- KTb2CuSe4 (Cmcm): DFT-HSE06 (remark: 4f levels left out) theoretical energy band gap 1.7 eV
- Sc₂GeO₅ (C2/c): r2SCAN+rVV10 theoretical energy band gap 4.9 eV
- AgScW₂O₈ (C2/m): DFT-HSE06 theoretical energy band gap 4.2 eV
- Bi₂In₂Se₅ (P3̄m1): DFT-HSE06 theoretical energy band gap 0.0 eV
- ZrNbO₄ (C2/m): DFT-r2SCAN theoretical energy band gap 0.3 eV
- Mg₂HgSe₃ (Imm2): G0W0 with spin-orbit coupling theoretical energy band gap 2.5 eV
- barium copper tin sulfide (P3₁21): DD-r2SCANH with spin-orbit coupling theoretical energy band gap 1.6 eV [observed: band gap = 1.96 eV (powder, 295 K, diffuse reflectance)]
- NaAlTe₂ (I4/mcm): DFT-HSE06 theoretical energy band gap 2.1 eV
- Sc₄P₃S (Cmmm): DFT-r2SCAN theoretical energy band gap 0.0 eV
- MgO (Fm-3m): DD-RSH-CAM theoretical energy band gap 8.6 eV [observed: band gap = 7.7 eV (direct, optical)]
- cubic perovskite calcium metastannate: DFT-HSE06 theoretical energy band gap 3.5 eV [observed: CaSnO3 (Pnma): band gap = 4.4 eV (powder, diffuse reflectance)]
- Mg₄ZnSe₅ (I4̄): DFT-HSE06 theoretical energy band gap 3.4 eV
- NaNbO₂ (P6₃/mmc): r2SCANh theoretical energy band gap 2.3 eV
- CdZnS2 (P-4m2): DD-RSH-CAM with spin-orbit coupling theoretical energy band gap 3.1 eV
- CaPb₂O₃ (Pnma): DFT-HSE06 theoretical energy band gap 2.5 eV
- LaGaOSe2 (Pca21): DD-RSH-CAM with spin-orbit coupling theoretical energy band gap 2.9 eV
- chromium(III) tantalate (I4₁md): DFT-HSE06 theoretical energy band gap 4.0 eV [observed: CrTaO4 (alloy, P42/mnm): band gap = 2.82 eV (UV-vis diffuse reflectance)]
- Y₅Ge₂Bi₂ (Cmce): r2SCAN+rVV10 theoretical energy band gap 0.0 eV
- BaSnS₂ (P2₁/c): an optimally tuned hybrid with spin-orbit coupling theoretical energy band gap 2.7 eV [observed: band gap = 2.4 eV (monoclinic)]
- Ba2AgTeO6 (I4/m): DFT-r2SCAN theoretical energy band gap 0.5 eV
- inverse spinel dizinc stannate (P4₁22): DFT-HSE06 theoretical energy band gap 3.3 eV
- Cu₃NbTe₂S₂ (Cmm2): DFT-HSE06 theoretical energy band gap 1.6 eV
- α-strontium metasilicate: PBE0 theoretical energy band gap 7.2 eV
- CuGaGeS₄ (I4̄): DFT-HSE06 theoretical energy band gap 2.1 eV